When La₂YAlO₆ (No. 156) is calculated with MACE-MPA-0+D3(BJ) (machine-learned potential), the volume is 13.7 Å³ per atom.
When HfNb₅C₅ (No. 8) is calculated with PET-OMat-S (machine-learned potential), the energy of formation is -0.67 eV per atom.
When Li12Mn4SO11 (Amm2) is calculated with r²SCAN+rVV10 (remark: not the ground state), the energy of formation is -1.99 eV per atom.
When a sheet of Hf2ZrS6 is calculated with LDA, the ionization potential is 6.45 eV.
When Mn₂PbNb₂O₉ (No. 36) is calculated with r2SCAN, the largest spin moment on one atom is 3.810 μB.
We ran PBE on Pb₃ZrTi₂O₉ (No. 65) (under 6 GPa) and found that its mean electron mass is 0.67 electron masses.
When SnGe₃S₄ (No. 8) is calculated with PET-OMAD-S (machine-learned potential), the energy of formation is -0.34 eV per atom.
We ran PBEsol on ferruccite (sodium tetrafluoroborate) (No. 63) (remark: doubtful) and found that its hole mass (harmonic mean over directions) is 6.618 m_e.
When AlB₂P₃ (No. 156) is calculated with PBE+D3(BJ), the volume is 15.2 Å³ per atom.
When BiSbS₃ (No. 8) is calculated with PET-MAD-S 1.6 (machine-learned potential) (remark: doubtful: it includes the strain energy of another functional's geometry), the energy of formation is -0.31 eV per atom.
We ran SevenNet-0+D3(BJ) (machine-learned potential) on LaBiAl₂O₆ (No. 121) (remark: without LO-TO splitting) and found that its top optical phonon is 744 cm⁻¹.
When HfMoSe5 (Pm) (at 2.5 GPa) is calculated with PBE, the density is 6.049 g/cm³, the mean distance to the nearest neighbour is 2.459 Å and the mean distance from the Se site to its first shell of neighbours is 2.547 Å.
We ran HSE06@PBE on LiBGeO₄ (No. 82) ([110], [001] shear strain component = +4.5%) and found that its theoretical band gap is 6.41 eV.
When tetragonal potassium hexachlorostannate (-3% [001] uniaxial strain) is calculated with r2SCAN, the theoretical smallest direct gap is 3.138 eV.
In experiments on Al (Fm-3m) at ambient pressure, the volume is 16.60 Å³/atom (diffraction). When aluminum (under 3 GPa) is calculated with rSCAN, the volume is 15.5 Å³ per atom.
When Ba2PbTiO6 (Fm-3m) is calculated with LDA, the theoretical band gap is 1.46 eV.
Measurements on Co (P63/mmc) find an ordered moment of 1.71 μB (powder, for Co). When hcp cobalt (No. 194) is calculated with r2SCAN, the density of states within about 0.2 eV of the Fermi level is 0.728 states/eV per atom, the spin polarisation near the Fermi level is -68.56 % and the largest spin moment on one atom is 1.897 μB.
We ran PBE on RuCoNi₂ (No. 12) and found that its density of states within about 0.2 eV of the Fermi level is 1.832 states/eV per atom and its mean Fermi velocity is 2.031 10⁵ m/s.
When SrCaHf₂O₆ (No. 123) is calculated with LDA+U, the mean electron mass is 0.47 electron masses.
We ran PBE on K2Se (Fm-3m) (on the lattice of K2Te) (remark: doubtful) and found that its hole mass (harmonic mean over directions) is 3.350 m_e.
Experimentally, WSi2 (I4/mmm) has a volume of 13.48 Å³/atom (diffraction). When hexagonal WSi2 (P6222) is calculated with PBEsol, the volume is 13.3 Å³ per atom.
We ran LDA on SbSBr (Pnma) (+2.4% biaxial strain in the (100) plane, other dimensions held) (remark: doubtful: the k-points may have missed a band edge, or a crossing of bands) and found that its mean electron mass is 0.35 electron masses.
When Zn₆GaAl₃O₁₂ (No. 8) is calculated with r2SCAN, the mean electron mass is 0.29 electron masses.
We ran PBEsol on ZnHgSTe (Pmm2) and found that its lowest optical phonon at the zone centre (negative if imaginary) is 31.78 cm⁻¹.
We ran PBE on RhCuAl₂ (No. 99) (-2% (001) biaxial strain) (remark: doubtful) and found that its strain normal to the (001) plane is 1.781 %.
We ran RPBE on MnSnNP (No. 156) and found that its density of states within about 0.2 eV of the Fermi level is 0.504 states/eV per atom, its mean Fermi velocity is 3.118 10⁵ m/s, its spin polarisation near the Fermi level is -23.87 % and its largest spin moment on one atom is 2.303 μB.
We ran PBEsol on NaAs (No. 216) and found that its density is 2.412 g/cm³, its mean distance to the nearest neighbour is 2.797 Å, its lattice constant a is 6.460 Å and its shortest distance from Na to another atom is 2.797 Å.
We ran optB86b-vdW on SiGe₅N₈ (No. 6) ([010], [001] shear strain component = +2.25%) (remark: doubtful) and found that its hole mass (harmonic mean over directions) is 7.274 m_e.
When TiSnS₂Se₂ (No. 156) is calculated with PBE+D3(BJ), the lattice constant a is 3.606 Å, the lattice constant c is 11.74 Å, the density is 4.880 g/cm³, the mean distance to the nearest neighbour is 2.546 Å, the shortest distance from S to its first shell of neighbours is 2.436 Å and the longest distance from S to its first shell of neighbours is 2.569 Å.
Experimentally, unstrained Ca2Au2Pb (P4/mbm) has a volume of 24.72 Å³/atom (293 K, diffraction). We ran PBE on Ca2Au2Pb (P4/mbm) (+2% uniaxial strain along [110]) and found that its volume is 26.0 Å³ per atom.
We ran PBEsol+D3(BJ) on InGaAs2 (P3m1) and found that its volume is 25.2 Å³ per atom.
We ran PET-OMat-S (machine-learned potential) on In₃Ga₃N₄As₂ (No. 8) and found that its shear modulus (Hill average) is 35.58 GPa and its Young's modulus (Hill average) is 93.47 GPa.